Computed values

Within PBE0, rhombohedral NaScTi2O6 in R3 (remark: without LO-TO splitting) is found to have a top optical phonon of 696 cm⁻¹.

Bi8Zr3Ti5O28 in P1 was studied in r2SCANh (remark: without LO-TO splitting), where its top optical phonon equals 791 cm⁻¹.

In the lab, SiO2 (rutile (stishovite), P42/mnm) shows a highest zone-centre phonon of 967 cm⁻¹ (Raman scattering). Within r²SCAN, orthorhombic SiO2 in Pna2_1 (remark: without LO-TO splitting) is found to have a top optical phonon of 1226 cm⁻¹.

Within r²SCAN, trigonal Cs2Sc(HPO3)2Cl in P-3m1 (remark: without LO-TO splitting) is found to have a top optical phonon of 2348 cm⁻¹.

Measurements on Al2O3 (corundum, R-3c) find a highest zone-centre phonon of 751 cm⁻¹ (ceramic, Raman backscattering). Within r2SCAN0, post-perovskite Al2O3 (remark: without LO-TO splitting) is found to have a top optical phonon of 811 cm⁻¹.

Within r2SCANh, tetragonal CsLu(O2)2 in I4_1/a (remark: without LO-TO splitting) is found to have a top optical phonon of 869 cm⁻¹.

Sc2Si4O11 in C2/c was studied in r²SCAN (remark: without LO-TO splitting), where its top optical phonon equals 1211 cm⁻¹.

monoclinic CaGdTiMoO6 in P2_1 was studied in r2SCAN+U (remark: without LO-TO splitting), where its top optical phonon equals 732 cm⁻¹.